Simulation summary

According to PBE, Fe4 La1 P12 (Im-3) has a length of lattice vector a of 7.846 Å, a mass per unit volume of 5.046 g/cm³, a nearest-neighbor distance averaged over all atoms of 2.303 Å, a d_min(P–first shell) of 2.258 Å and a first-shell P bond distance (max.) of 2.383 Å. In the lab, it shows a = 7.832 Å (powder) and a density of 5.08 g/cm³ (X-ray density, X-ray diffraction). At the HSE06 level, a sheet of ZrSSe (on the lattice of PtSSe) shows a calculated band-gap energy of 1.2 eV. At the rev-vdW-DF2 level, ordered MoSe0.5Te1.5 (P-6m2) (+0.5% biaxial strain in the (0001) plane) shows a lattice strain Δd/d0 of the (0001) planes of -0.239 %. At the PBEsol level, Fe1 Ni2 Rh1 (P3m1) shows a total magnetic moment per atom of 1.1 μ_B/atom. At the PBEsol level, In2 N5 Sc2 Y1 (P1) shows a mean atomic volume of 12 A^3/atom. At the PBE level, As3 Ga2 In4 P3 (Cm) shows a calculated band-gap energy of 0.2 eV. At the PBEsol level, Cd1 O8 W2 Zn1 (P2) (+1.5% biaxial strain in the (100) plane) (remark: doubtful) shows a harmonic average of the effective mass of holes over crystal directions of 1.105 mₑ. According to HSE06, CoSO4 (cobaltous sulfate) (Cmcm) (at 3 GPa) has a calculated band-gap energy of 4.7 eV. At the PBE level, Au3 Co3 O8 (R32) shows a total magnetic moment per atom of 0.3 μ_B/atom. According to PET-OMAD-S (machine-learned potential), Ag1 Al1 Cu1 (C2/m) (+1.5% biaxial strain in the (001) plane) has a mean atomic volume of 14 A^3/atom. According to r2SCAN, tausonite (strontium titanium trioxide) (+2% biaxial strain in the (001) plane) has a mean atomic volume of 12 A^3/atom. In the lab, unstrained SrTiO3 (Pm-3m) shows a volume of 11.91 Å³/atom (diffraction). At the GFN1-xTB (tight binding) level, AlB3N4 (Pmm2) (at 4.5 GPa) (remark: doubtful) shows a harmonic average of the effective mass of holes over crystal directions of 1.329 mₑ.